Calculated properties

When Cs3Pb2I2Cl5 (I4/mmm, No. 139) is calculated with r²SCAN+rVV10, the volume is 39.4 Å³ per atom. When Na2CdOTe (P4/mmm, No. 123) is calculated with r2SCAN, the volume is 19.3 Å³ per atom. When Sc8RhGa2 (C2/m) is calculated with r2SCAN, the volume is 21.1 Å³ per atom. When Sr2ThS4 (Pbam) is calculated with r²SCAN+rVV10, the volume is 27.5 Å³ per atom. We ran r2SCAN on FeCo4Pt3 (Immm, No. 71) and found that its volume is 12.9 Å³ per atom. We ran r²SCAN+rVV10 on CdTe (R-3m) and found that its volume is 36.9 Å³ per atom. In experiments on CdTe (F-43m), the volume is 34.01 Å³/atom (diffraction). When RbNaFe2Cl6 (C2/c, No. 15) is calculated with r²SCAN+U+rVV10, the volume is 26.9 Å³ per atom. When K2Li2TiS4 (P42/mcm) is calculated with r2SCAN, the volume is 24.1 Å³ per atom.